Computed values

Calculations on an isolated sheet of ordered MoSe0.5Te1.5 with PBEsol (remark: doubtful) yield an ionization energy of 5.14 eV.
Calculations on Sc2Ge2Se5 in P-3m1 with PBE yield a calculated bandgap of 0.77 eV.
With PBEsol, we obtain for orthorhombic titanium ruthenium silicide (TiRuSi2) in Pmn21, no. 31 a V/N of 13.6 Å³ per atom.
Calculations on HfSnSe4 in P-3m1 with HSE06 yield a calculated direct band gap of 1.644 eV.
Calculations on h-ScN with PBEsol yield a bulk modulus of 171 GPa. Experimentally, ScN (Fm-3m) has a bulk modulus of 221 GPa (powder, synchrotron XRD in a diamond anvil cell to 53.9 GPa).
With PBEsol, we obtain for monoclinic ordered Si1.5Ge0.5C in Cm, no. 8 a D(E) averaged from about 0.4 eV below to about 0.4 eV above EF of 0.175 states/eV per atom.
Calculations on Sb3Fe2AlO9 in Cmmm with PBEsol yield a density ρ of 6.715 g/cm³, a ⟨dNN⟩ of 1.973 Å, a unit cell dimension a of 5.343 Å, a b of 16.11 Å, a cell parameter along the c axis of 3.722 Å and a mean distance d_avg of the 12 nearest atoms from the Sb site of 2.661 Å.
Calculations on hcp Al with AM05 yield a V/N of 16.2 Å³ per atom. Measurements on Al (Fm-3m) find a volume of 16.60 Å³/atom (diffraction).
With LDA, we obtain for cubic ordered Ba0.5Sr0.5TiO3 in Fm-3m, no. 225 a formation energy per atom of -3.56 eV per atom.
With HSE06+D3(BJ), we obtain for gallium arsenide (GaAs) a calculated direct band gap of 1.034 eV. Measurements on it find a band gap of 1.43 eV (sphalerite, at Γ).
With PBEsol, we obtain for monoclinic Pt3NiGe2Si2 in Pm, no. 6 (biaxially strained by +3% in the (100) plane, cell otherwise fixed) a calculated bandgap of 0.00 eV.
Calculations on cubic CsGeI3 in Pm-3m, no. 221 with r2SCAN yield a calculated bandgap of 0.57 eV. As measured, CsGeI3 (R3m) has a band gap of 1.6 eV.